We ran HSE03 on Sb4AlGaN6 (Cm) and found that its calculated electronic band gap is 1.7 eV. When InGaBN3 (P3m1) is calculated with rev-vdW-DF2, the calculated electronic band gap is 0.0 eV. We ran PBE0@PBE on GeC (germanium carbide) (R-3m) (remark: doubtful: differences from other cells or methods may come from unequal k-meshes, smearings or other settings) and found that its calculated electronic band gap is 1.8 eV. When VAl (P-6m2) (+4.5% biaxial strain in the (0001) plane) is calculated with r2SCAN meta-GGA, the calculated electronic band gap is 0.0 eV. We ran DFT (PBE) on Mo2SbS2 (P21/m) (-3% strain along the [001] axis, no transverse cell relaxation) and found that its calculated electronic band gap is 0.0 eV. As measured, CoAl (Pm-3m) has a band gap of 0 eV (metallic, no gap). When CoAl (cobalt aluminide) (R-3m) (FM state) is calculated with rSCAN, the calculated electronic band gap is 0.0 eV. When antiperovskite PbSr3O is calculated with r2SCAN meta-GGA (remark: doubtful: the gap is so narrow that the bands may be crossed or inverted), the calculated electronic band gap is 0.0 eV. As measured, MoWS2Se2 (alloy, P63/mmc) has an optical gap of 1.74 eV (nanostructure, UV-Vis absorbance). We ran GFN1-xTB (tight binding) on MoWS2Se2 (P-6m2) (+2% axial strain in the [1-100] direction) and found that its calculated electronic band gap is 1.2 eV. When HfGeO4 (hafnium germanate) (P-421m) (+2.4% biaxial strain parallel to (001)) is calculated with revTPSS, the calculated electronic band gap is 2.2 eV. When Al13Os4 (C2/m) is measured, the band gap is 0 eV (a metal, no gap). When Al13Os4 (C2/m) is calculated with PW91, the calculated electronic band gap is 0.0 eV. When InZnScC2 (P-4m2) is calculated with DFT (PBE), the calculated electronic band gap is 0.3 eV. We ran DFT-LDA on MoCTe (Cmc21) and found that its calculated electronic band gap is 0.0 eV. When HfZr3O8 (P-4m2) is calculated with SCAN, the calculated electronic band gap is 4.8 eV. As measured, unstrained SrSe (NaCl type, Fm-3m) has a band gap of 3.81 eV (single crystal, 2 K, indirect, X conduction band to Γ valence band). We ran GW (G₀W₀@PBE) on SrSe (strontium selenide) (Fm-3m) (in the SrS lattice) and found that its calculated electronic band gap is 3.3 eV. We ran DFT (PBE) on SnGe3Se2Te2 (Pm) and found that its calculated electronic band gap is 0.0 eV. We ran WC on VTaC2 (P-6) (at 5 GPa) and found that its calculated electronic band gap is 0.0 eV. When SnGeSi6 (P-42m) (under 1.5 GPa pressure) is calculated with GW (G₀W₀@PBE), the calculated electronic band gap is 0.5 eV. When PtZrSi2 (Pmc21) (+2% axial strain in the [010] direction) is calculated with WC, the calculated electronic band gap is 0.0 eV. In the lab, GaAs (phase not stated) shows a band gap of 1.43 eV (low-temperature grown). When wurtzite gallium arsenide (P63mc) is calculated with HSE06+D3(BJ), the calculated electronic band gap is 1.4 eV. When a sheet of PbTiBr6 (+0.8% uniaxial strain along a shortest lattice vector) is calculated with DFT-LDA, the calculated electronic band gap is 1.4 eV. We ran HSEsol on ScAl4BN6 (P3m1) (at 1.5 GPa) and found that its calculated electronic band gap is 3.5 eV. We ran r2SCAN+D3(BJ) on Mo2SSe2Te (Pm) (-3% strain along the [010] axis, no transverse cell relaxation) and found that its calculated electronic band gap is 0.8 eV. We ran PW91 on Fe2BaP2 (I4/mmm) and found that its calculated electronic band gap is 0.0 eV. When NiPdTi2Si4 (Pm) (under 1.5 GPa pressure) is calculated with DFT (PBEsol), the calculated electronic band gap is 0.0 eV.